Simulation summary

Task: estimate the r2SCAN+rVV10 result for KInAs (No. 12).
Answer: mean K Bader volume 23.1 Å3, mean In Bader volume 27.0 Å3 and mean As Bader volume 40.1 Å3

Task: estimate the r²SCAN result for Ti2CBi (No. 166).
Answer: m(Ti) 0.11 μB

Task: estimate the HSE result for Na3Co5O10 (Cm).
Answer: calculated direct band gap 2.71 eV

Q: What does r²SCAN give for Sc3NiPd2 (No. 164)?
A: The bandwidth of hyperbolic dispersion is 0.00 eV and the mean imaginary part of the interband dielectric function from 800 to 2500 nm is 9.6.

Task: estimate the r2SCAN+rVV10 result for Bi2AsP (No. 160).
Answer: cell volume per atom 28.3 Å³/atom

Q: What does r2SCAN+rVV10 give for Rb2PdBrCl3 (Amm2)?
A: The splitting of the top two valence bands is 0.09 eV.

Task: estimate the r²SCAN result for SrFe2Al10 (Cmcm).
Answer: electron occupation of the 3d subshell per iron atom 7.1, centre of gravity of the occupied Fe 3d states with respect to the Fermi energy -1.95 eV, electron occupation of the 3p subshell per aluminum atom 2.2 and centre of gravity of the occupied Al 3p states with respect to the Fermi energy -3.89 eV

Q: What does r2SCAN shifted to the HSE06 gap give for K3TmNb2O8 (No. 164) (remark: 4f levels left out)?
A: The threshold energy for direct absorption of 1 per micrometer is 6.07 eV, the calculated onset energy in excess of the band gap Eg is 0.09 eV, the threshold energy for direct absorption of 10 per micrometer is 6.46 eV, the direct-transition absorption coefficient α(589 nm) is 0.00 per μm and the ideal solar cell efficiency for a 0.5 μm thick absorber with direct absorption only is 0.0 %.

Task: estimate the r²SCAN result for Zr3Al (No. 139).
Answer: optical dielectric constant (real part, 633 nm) -0.37 and imaginary part of the dielectric function at 633 nm 22

Q: What does r²SCAN give for HfTiNi (No. 63)?
A: The electronic density of states N(EF) with SO coupling is 0.73 per eV per atom and the E_coh (SOC) is 5.34 eV atom⁻¹.

Task: estimate the r²SCAN result for barium stannate (No. 14).
Answer: bulk/shear modulus ratio 2.08, longitudinal speed of sound 5.10 km/s, sound velocity vT (shear mode) 2.76 km/s, mean sound speed 3.08 km/s, Debye temperature 371 K and κph,min 0.97 W/m-K
Experiment gives BaSnO3 (Pm-3m) a transverse speed of sound of 3.82 km/s (polycrystal, 95% dense, 295 K, ultrasonic pulse-echo) and a Debye temperature of 522 K (ceramic, from elastic constants, 95% dense, ultrasonic pulse-echo). Experiment gives BaSnO3 (cubic, Pm-3m) a longitudinal speed of sound of 6150 m/s (single crystal, 298 K, flux-grown).

Q: What does r²SCAN give for NaLaScSbO6 (No. 7)?
A: The electron occupation of the 5d subshell per lanthanum atom is 1.1, the La 5d-band center vs. VBM (occupied states) is -2.20 eV, the electron occupation of the 4f subshell per lanthanum atom is 0.2, the La 4f-band center vs. VBM (occupied states) is -1.34 eV, the electron occupation of the 3d subshell per scandium atom is 1.2 and the Sc 3d-band center vs. VBM (occupied states) is -2.34 eV.

Q: What does r2SCAN+U give for BaVMoO6 (No. 5)?
A: The effective mass of holes in the b direction is 3.4 m₀, the hole effective mass at 23° from the a axis is 4.5 m₀ and the effective mass of holes at an angle of 18° to [101] is 15 m₀.

Task: estimate the r²SCAN result for FeCo5Ga4 (No. 123).
Answer: R at λ = 450 nm 51 %, R at λ = 550 nm 52 %, R at λ = 633 nm 51 % and R at λ = 650 nm 51 %

Q: What does r²SCAN give for ZrAsP (No. 62)?
A: The mean Zr Bader volume is 13.2 Å3, the mean As Bader volume is 19.1 Å3 and the mean P Bader volume is 22.2 Å3.

Q: What does r²SCAN give for CrAu12Zn3 (No. 123)?
A: The electronic density of states N(EF) with SO coupling is 0.34 per eV per atom.